First-principles data

Q: What does r2SCAN give for Sr4HfMn3O12 (Cmmm)?
A: The magnetic moment per atom is 0.16 μ_B/atom.

Task: estimate the PBEsol result for CuMnSb (I-4m2, tetragonal) (ε = -4.5% along [100], all other strain components zero).
Answer: magnetic moment per atom 0.00 μ_B/atom

Task: estimate the PBE result for NdFeO3 (Pm-3m, cubic) (external pressure of 5 GPa) (remark: not the ground state).
Answer: magnetic moment per atom 0.63 μ_B/atom

Task: estimate the optB88-vdW result for Fe3Ni3Se8 (C2/m, monoclinic) ((001)-plane biaxial strain: -3%).
Answer: magnetic moment per atom 0.12 μ_B/atom

Task: estimate the PBE result for rutile-type FeF2 (lattice parameters set to CoF2 values).
Answer: magnetic moment per atom 0.00 μ_B/atom
When FeF2 (amorphous) is measured, the saturation moment per atom is 1.3 μB (film, approximate; saturated at high field, below 21 K, magnetization).

Task: estimate the PBE result for Ni2Bi3Sb (P21).
Answer: magnetic moment per atom 0.00 μ_B/atom

Task: estimate the PBEsol result for MoV3Se8 (C2/m).
Answer: magnetic moment per atom 0.28 μ_B/atom

Q: What does AM05 give for MnZnO2 (I41/amd, tetragonal)?
A: The magnetic moment per atom is 1.24 μ_B/atom.

Task: estimate the PBE result for a sheet of VSnSe3S (+0.8% biaxial strain in its plane).
Answer: magnetic moment per atom 0.14 μ_B/atom

Q: What does PBE give for NaTiNBr (R3m) (+1% biaxial strain in the (11-20) plane)?
A: The magnetic moment per atom is 0.24 μ_B/atom.

Q: What does r2SCAN give for Na14Ni2O9 (P-3, trigonal)?
A: The magnetic moment per atom is 0.16 μ_B/atom.

Q: What does r2SCAN give for Fe3V2O8 (Cmce, orthorhombic)?
A: The magnetic moment per atom is 0.92 μ_B/atom.

Task: estimate the PBEsol result for Cd3Mn2Te5 (R-3m, rhombohedral) (remark: not the ground state).
Answer: magnetic moment per atom 0.90 μ_B/atom

Q: What does PBE give for CoPt (Pm-3m)?
A: The magnetic moment per atom is 1.17 μ_B/atom.
Measurements on CoPt (P4/mmm) find a saturation moment per atom of 1.2 μB (magnetization).

Q: What does LDA give for HfVTiO6 (P3m1, trigonal) (external pressure of 15 GPa)?
A: The magnetic moment per atom is 0.11 μ_B/atom.

Q: What does PBEsol give for MgMnGe2N4 (Cm, monoclinic)?
A: The magnetic moment per atom is 0.62 μ_B/atom.

Q: What does PBE give for CoCuIn2 (P4/mmm, tetragonal) (remark: not the ground state)?
A: The magnetic moment per atom is 0.17 μ_B/atom.

Q: What does MS2 give for MnGaSe2I (P2/m, monoclinic) (remark: not the ground state)?
A: The magnetic moment per atom is 1.00 μ_B/atom.

Q: What does PBE give for Sr4Co9In13 (P-6m2)?
A: The magnetic moment per atom is 0.08 μ_B/atom.

Q: What does r2SCAN+rVV10 give for K2MnF4 (I4/mmm)?
A: The magnetic moment per atom is 0.00 μ_B/atom.

Task: estimate the PBE+U result for PdCrAsO4 (C2/c, monoclinic).
Answer: magnetic moment per atom 0.00 μ_B/atom

Q: What does PBE give for Cs2Ni2Cl3I3 (Cm) (+0.5% uniaxial strain along [001])?
A: The magnetic moment per atom is 0.40 μ_B/atom.

Task: estimate the TPSS result for MgMnS2 (P-4m2).
Answer: magnetic moment per atom 0.00 μ_B/atom

Task: estimate the LDA result for YMoSe3 (P3m1) (+2.4% biaxial strain in the (0001) plane).
Answer: magnetic moment per atom 0.24 μ_B/atom

Task: estimate the LDA result for Na2MgMn3O8 (R-3m, rhombohedral).
Answer: magnetic moment per atom 0.64 μ_B/atom

Q: What does r2SCAN give for CrFePtNi (Pmm2, orthorhombic) (+1.5% biaxial (100) strain at constant perpendicular cell length)?
A: The magnetic moment per atom is 0.03 μ_B/atom.

Q: What does PBEsol give for CsMnSb (P4/nmm, tetragonal)?
A: The magnetic moment per atom is 0.00 μ_B/atom.

Q: What does r2SCAN give for MnBi (P63/mmc) (+1.2% biaxial strain in the (0001) plane)?
A: The magnetic moment per atom is 1.83 μ_B/atom.
Experiment gives unstrained MnBi (NiAs type, low-temperature phase, P63/mmc) a saturation moment per atom of 1.92 μB.

Q: What does r2SCAN give for Fe5CoSe6 (P-3m1, trigonal) (remark: doubtful: the cells may be in different spin or electronic states, so their differences needn't come from the stated change)?
A: The magnetic moment per atom is 1.35 μ_B/atom.

Task: estimate the PBE result for bcc Fe (Im-3m) (+3% biaxial strain in the (001) plane, other dimensions held).
Answer: magnetic moment per atom 2.27 μ_B/atom
Experiment gives unstrained Fe (bcc, Im-3m) a saturation moment per atom of 2.2 μB.

Q: What does PBEsol give for NbZrTi2O8 (Pmm2, orthorhombic)?
A: The magnetic moment per atom is 0.06 μ_B/atom.

Task: estimate the PBE result for Bi2RuFeO6 (R3, rhombohedral) (+3% uniaxial deformation along [0001]).
Answer: magnetic moment per atom 0.40 μ_B/atom